{"formula": "orthorhombic Cd3Mg4O7", "sg": "Imm2", "case": "-1% [010] uniaxial strain", "xc": "mBJ", "calculated band gap [eV]": 2.98}
{"formula": "trigonal TaMoS2Te2", "sg": "P3m1", "case": "+0.8% biaxial strain parallel to (0001)", "xc": "optB86b-vdW", "calculated band gap [eV]": 0.00}
{"formula": "Ga2InB3N6", "sg": "R3", "case": "at 3 GPa", "xc": "mBJ", "calculated band gap [eV]": 3.21}
{"formula": "orthorhombic ordered AlP0.25As0.75", "sg": "Pmm2", "case": "+1.5% biaxial strain parallel to (001)", "xc": "r2SCAN+D3(BJ)", "calculated band gap [eV]": 1.66}
{"formula": "orthorhombic TiCr2MoN4", "sg": "Pmm2", "xc": "PW91", "calculated band gap [eV]": 0.00}
{"formula": "trigonal LaScMn2O6", "sg": "P-3m1", "case": "constrained to the LuScMn2O6 lattice", "xc": "DFT-PBE", "calculated band gap [eV]": 0.00}
{"formula": "rhombohedral HgB2TiO6", "sg": "R-3", "xc": "RPBE", "calculated band gap [eV]": 2.20}
{"formula": "potassium magnesium fluoride fluoroperovskite", "xc": "HSE06@PBE", "calculated band gap [eV]": 9.19}
{"formula": "tetragonal Ba3SnTi2O9", "sg": "P4/mmm", "case": "at 15 GPa", "xc": "WC", "calculated band gap [eV]": 1.90}
{"formula": "β-Si3N4", "sg": "P63/m", "case": "+4.5% uniaxial strain along [11-20]", "xc": "LDA (VWN)", "calculated band gap [eV]": 4.08, "experimental value": "unstrained Si3N4 (Fd-3m): band gap 4.85 eV (powder, soft X-ray emission and absorption)"}
{"formula": "rhombohedral PbHg4SeTe4", "sg": "R3m", "xc": "DFT (LDA)", "calculated band gap [eV]": 0.00}
{"formula": "orthorhombic Ag3Sb", "sg": "Pmmn", "case": "ε_biax = +2% in the (010) plane, all other strains zero", "xc": "DFT-PBE", "calculated band gap [eV]": 0.00, "experimental value": "unstrained Ag3Sb (phase not stated): band gap 0 eV (metallic, no gap)"}
{"formula": "HfS2", "case": "sheet, on the lattice of HfSe2", "xc": "hybrid DFT (HSE06)", "calculated band gap [eV]": 2.53}
{"formula": "rhombohedral ZrGe5N8", "sg": "R-3m", "xc": "HSE06@PBE", "calculated band gap [eV]": 2.02}
{"formula": "rhombohedral ordered AlP0.5Sb0.5", "sg": "R3m", "case": "constrained to the Al2AsSb lattice", "xc": "DFT-PBE", "calculated band gap [eV]": 0.16}
{"formula": "rhombohedral zinc silicon nitride", "sg": "R3m", "xc": "PBE0@PBE", "calculated band gap [eV]": 2.90}
{"formula": "TiSiC2", "sg": "P3m1", "case": "-1% uniaxial strain along [0001]", "xc": "hybrid DFT (HSE06)", "calculated band gap [eV]": 1.68}
{"formula": "cubic BaPbTi2O6", "sg": "Fm-3m", "case": "at 12 GPa", "xc": "GLLB-SC", "calculated band gap [eV]": 3.38}
{"formula": "MnFePtNi", "sg": "Pmmm", "xc": "r2SCAN+rVV10", "calculated band gap [eV]": 0.00}
{"formula": "tetragonal lanthanum copper oxysulfide", "sg": "P4/nmm", "case": "+2% biaxial strain parallel to (001)", "xc": "hybrid DFT (HSE06)", "calculated band gap [eV]": 2.85, "experimental value": "unstrained LaCuOS (P4/nmm): band gap 3.1 eV (298 K)"}
{"formula": "tetragonal lanthanum oxytelluride", "sg": "I4/mmm", "case": "-2% biaxial strain parallel to (001)", "xc": "hybrid DFT (HSE06)", "calculated band gap [eV]": 2.88}
{"formula": "monoclinic Ta2Mo2SeTe7", "sg": "Pm", "case": "+2.25% biaxial strain parallel to (001)", "xc": "r2SCAN+SOC", "calculated band gap [eV]": 0.00}
{"formula": "trigonal PtNiCuAl3", "sg": "P3m1", "xc": "DFT-PBEsol", "calculated band gap [eV]": 0.00}
{"formula": "monoclinic LiAuI4", "sg": "P21/c", "case": "+1.5% biaxial strain parallel to (001)", "xc": "HSE06@PBE", "calculated band gap [eV]": 0.93}